First-principles data

Formula & Symmetry & System & Functional & Remark & Result & experimental value \\
\hline
NiCoIn & P6$_3$/mmc & at p = 16 GPa & PW91 & doubtful & maximum site-projected spin moment 0.175 Bohr magnetons & - \\
AuPdIn & F$\bar{4}$3m & - & RPBE & - & volume per atom 22.1 Å³/atom & - \\
HfSi$_5$N$_8$ & Pm & - & GFN1-xTB (tight binding) & - & transverse acoustic velocity v$_T$ in polycrystalline form 3.583 km s⁻¹; Debye temperature Θ$_D$ from the average sound velocity 523.5 K & - \\
MnZnTi2O6 & R3 & +0.75% shear strain between [1-100] and [11-20] & PBE & - & magnetic moment 0.50 μB/atom & - \\
HfVSe$_4$ & P$\bar{3}$m1 & -1% (0001) biaxial strain & PBE+D3(BJ) & - & lattice parameter a 3.522 Å; lattice parameter c 23.70 Å; density 7.113 g/cc; avg. NN distance r$_{NN}$ 2.573 Å; distance from hafnium to the closest atom in its first coordination shell 2.631 Å; longest Hf–X distance (X = first-shell neighbor) 2.633 Å & - \\
TiSnS4 & P-3m1 & -1.2% biaxial strain in the (0001) plane & PBE+D3(BJ) & - & lattice parameter a 3.488 Å; lattice parameter c 11.44 Å; density 4.062 g/cc; avg. NN distance r$_{NN}$ 2.487 Å; distance from sulfur to the closest atom in its first coordination shell 2.439 Å; longest S–X distance (X = first-shell neighbor) 2.535 Å & - \\
BaB$_2$S$_4$ & Cc & - & PBEsol & - & distance from barium to the closest atom in its first coordination shell 3.181 Å; longest Ba–X distance (X = first-shell neighbor) 3.401 Å & - \\
VNbO$_4$ & P2$_1$ & - & SevenNet-l3i5 (machine-learned potential) & - & volume per atom 10.8 Å³/atom & - \\
AlInGa2Zn2O8 & Pm & -1.5% uniaxial strain along [100] & PET-OMat-S (machine-learned potential) & - & volume per atom 11.3 Å³/atom & - \\
Sb2SeTe2 & - & sheet, +1.2% biaxial strain in its plane & r2SCAN & - & lowest optical phonon frequency at Γ (imaginary shown as negative) 41.18 cm⁻¹ & - \\
In$_3$AlSb$_4$ & R3m & - & PBE & - & volume per atom 35.2 Å³/atom & - \\
AlSb & F-43m & - & HSEsol & - & calculated energy gap 1.79 eV & band gap 1.63 eV (300 K) \\
dibarium nitride & R$\bar{3}$m & - & PBE & - & volume per atom 35.7 Å³/atom & volume 35.03 Å³/atom (293 K, diffraction) \\
AuCu$_2$In & F$\bar{4}$3m & fixed AuCu$_2$Ti cell & rVV10 & - & density of electronic states g(E) within roughly 0.2 eV on either side of the Fermi level 0.258 states/eV per atom; average Fermi velocity 13.06 10⁵ m/s & - \\
Pb$_3$ZrTi$_2$O$_9$ & Cmmm & at p = 4 GPa & r2SCAN & - & calculated energy gap 2.42 eV & - \\
BaHfGe$_2$O$_7$ & Imma & - & PBE & doubtful: it includes the strain energy of another functional's geometry & E$_{form}$ -2.23 eV per atom & - \\
CuAu-I-type Ga$_2$SbAs & - & +0.8% (110) biaxial strain & SCAN & - & volume per atom 26.0 Å³/atom & - \\
HfTaMoC3 & P-3m1 & P-3m1 order with 0% unlike pairs & MACE-MPA-0 (machine-learned potential) & - & E$_{form}$ -0.51 eV per atom & - \\
Sc2GaAlS6 & Cm & - & SevenNet-l3i5+D3(BJ) (machine-learned potential) & - & E$_{form}$ -1.43 eV per atom & - \\
In$_2$AlPSb$_2$ & I$\bar{4}$m2 & fixed In$_2$AlAsSb$_2$ cell & PET-MAD-S 1.6 (machine-learned potential) & - & Hill-averaged shear modulus G$_H$ 24.40 GPa; polycrystalline Young's modulus (Hill) 61.85 GPa; single-crystal elastic constant C11 80.79 GPa; single-crystal elastic constant C12 17.98 GPa; single-crystal elastic constant C13 33.76 GPa; single-crystal elastic constant C33 66.23 GPa & - \\
HgZn$_3$S$_2$Se$_2$ & P3m1 & - & PBEsol & doubtful & one-third of the trace of the high-frequency dielectric tensor 8.039; mean long-wavelength refractive index 2.835 & - \\
SnF$_2$Br$_2$ & Cmmm & +2.4% (010) biaxial strain & r²SCAN+D3(BJ) & - & volume per atom 28.7 Å³/atom & - \\
SrTe$_2$ & I4/mcm & - & SevenNet-0 (machine-learned potential) & - & volume per atom 35.6 Å³/atom & - \\
FeCoNi & I4mm & - & PET-OMat-S (machine-learned potential) & without LO-TO splitting & maximum zone-center phonon frequency (no LO-TO splitting) 259 cm⁻¹ & - \\
GaAl$_2$N$_3$ & P6$_3$mc & sheared by +5.4% between the [1$\bar{1}$00] and [0001] axes & PBE & - & electron effective mass 0.25 mₑ & - \\
Sr$_2$OI$_2$ & Cmmm & - & WC & doubtful & harmonic average of the effective mass of holes over crystal directions 0.508 mₑ & - \\
Au$_2$PtSnO$_4$ & P$\bar{3}$m1 & - & PBE & doubtful & avg. NN distance r$_{NN}$ 2.103 Å; lattice parameter a 3.431 Å; lattice parameter c 12.16 Å & - \\
CuPAsI & Pmm2 & - & PBEsol & without LO-TO splitting & maximum zone-center phonon frequency (no LO-TO splitting) 300 cm⁻¹ & - \\
LiSbS$_2$ & P3m1 & - & r2SCAN & - & volume per atom 25.6 Å³/atom & - \\
Hf$_3$Si$_3$N$_8$ & C2 & - & PBEsol & doubtful & harmonic average of the effective mass of holes over crystal directions 1.327 mₑ & - \\
Hf$_3$Pd$_2$Si$_3$ & Cmcm & - & SevenNet-0 (machine-learned potential) & - & E$_{form}$ -0.88 eV per atom & - \\
tantalum pentoxide & Cmmm & - & PBEsol & - & energy relative to the C2/c phase 7.84 meV atom⁻¹ & - \\